Formula & Space group & Case & expt. & Method & Remark & Result \\
\hline
Ir7Ni & Fm-3m & - & - & r2SCAN & - & volume per atom 13.9 Å^3/atom \\
ZrThScBaN4 & P2/m & - & - & r2SCAN & - & heat of formation -1.51 eV/atom \\
In2YO2 & R-3m & - & - & r2SCAN & - & crystal density 5.77 g/cm^3; atomization energy per atom 5.06 eV/atom; density of states at the Fermi level 0.163 per eV per atom \\
Mo6La3PbO24 & P1 & - & - & r²SCANh & - & calculated bandgap energy 2.33 eV \\
YbNiRhAs2 & P4/nmm & (100) surface, no spin & - & r2SCAN & - & electron work function 4.22 eV \\
Co3SbTe3Se2 & P2_1 & - & - & r2SCAN & - & shear modulus 55 GPa; elastic modulus (E) 137 GPa \\
(10-13)-oriented Nb9Cr3S16 surface & P-3m1 & - & - & r2SCAN & - & specific surface energy 0.99 J/m² \\
Hg2Fe2Ti3 & I4/mmm & - & - & r2SCAN & - & volume per atom 16.2 Å^3/atom \\
(101)-oriented PaOI3 surface & Pnma & - & - & r²SCAN+rVV10 & - & IP 6.30 eV \\
AlLa2GeO6 & C2/m & - & - & r2SCAN & - & total magnetic moment per atom 0.00 Bohr magnetons per atom \\
MoPb12KS14 & P1 & - & - & r²SCAN+rVV10 & the magnetic order is undecided & highest magnetic moment on any atom 2.04 μ_B; volume magnetization μ0M 0.05 T; energy gain of the FM state over the most stable alternative spin configuration 0.0 meV per magnetic atom \\
Zr5Si2B4N2 & P-3m1 & no spin & - & r2SCAN & - & crystal density 6.00 g/cm^3; atomization energy per atom 6.66 eV/atom; density of states at the Fermi level 0.153 per eV per atom \\
α-GaO2H & - & - & formation enthalpy = -705.1 kJ/mol, or -1.827 eV/atom (powder, from solubility measurements and heat-capacity entropy) & vdW-DF3-opt2 & - & heat of formation -1.68 eV/atom \\
ScBiO3 & C2/c & - & - & HSE06 & - & calculated minimum vertical gap between the valence and conduction bands 4.05 eV \\
antiperovskite SnCa3O & - & - & volume = 22.59 Å³/atom (diffraction) & r2SCAN & - & volume per atom 22.4 Å^3/atom \\
(110)-oriented Sn2Ni surface & Fm-3m & no spin & - & r2SCAN & - & specific surface energy 0.72 J/m² \\